rhombohedral boron nitride, atomically thin sheet, 2-layer slab
functional: LDA (VWN)
calculated smallest direct gap: 4.371 eV
measured: BN (hexagonal (h-BN), P63/mmc): smallest direct gap = 6.4 eV (film, 300 K, photocurrent spectroscopy)

CuInSe₂ (copper indium diselenide) in R3m, No. 160, (112̄0) slab, d_slab = 6.1 Å
functional: GGA-PBEsol
calculated smallest direct gap: 0.309 eV
measured: bulk CuInSe2 (chalcopyrite, I-42d): band gap = 1.02 eV

Al4P2AsSb in Cm
functional: HSE06@PBE
calculated smallest direct gap: 1.528 eV

orthorhombic magnesium germanium nitride (100) surface in Pna2₁, No. 33, d_slab = 5.5 Å
functional: GGA-PBEsol
calculated smallest direct gap: 1.629 eV
measured: MgGeN2 (Pna21): band gap = 4.28 eV (film, optical transmittance)

SnSb2Te4 in R-3m
functional: rev-vdW-DF2
remark: doubtful: the gap is so narrow that the bands may be crossed or inverted
calculated smallest direct gap: 0.126 eV

Li4SSe in R-3m, (11-20) surface, 6.2 Å film
functional: GGA-PBE
calculated smallest direct gap: 2.974 eV

Sr2GaTaO6 in I4/m, (100) surface, 8.3 Å film
functional: HSE03
calculated smallest direct gap: 4.255 eV

Ga₃Al₂P₃As₂ (100) surface in Imm2, No. 44, d_slab = 5.9 Å
functional: GGA-PBEsol
calculated smallest direct gap: 0.625 eV

α-cadmium sulfate (100) surface, d_slab = 6.6 Å
functional: HSE06@PBE
calculated smallest direct gap: 4.989 eV

GaAlS₃ (001) surface in C2/m, No. 12, d_slab = 6.9 Å
functional: HSE06@PBE
calculated smallest direct gap: 3.107 eV

LaYO₃ (lanthanum yttrium oxide) in P2₁/m, No. 11, (010) slab, d_slab = 7.5 Å
functional: PBE0@PBE
calculated smallest direct gap: 5.263 eV

GeBi₂Te₄ in R3m, No. 160
functional: rev-vdW-DF2
calculated smallest direct gap: 0.353 eV
measured: GeBi2Te4 (trigonal, R-3m): band gap = 0.19 eV